DFT results

Task: estimate the hybrid DFT (HSE06) result for MnHfO$_3$ [Pnma, orthorhombic].
Answer: calculated least direct gap 4.87 eV

In experiments on Li2FeSiO4 (Pmn21), the volume is 10.44 Å³/atom (diffraction).
Q: What does hybrid DFT (HSE06) give for lithium iron silicate [P2$_1$, monoclinic]?
A: The volume is 10.5 Å³/atom.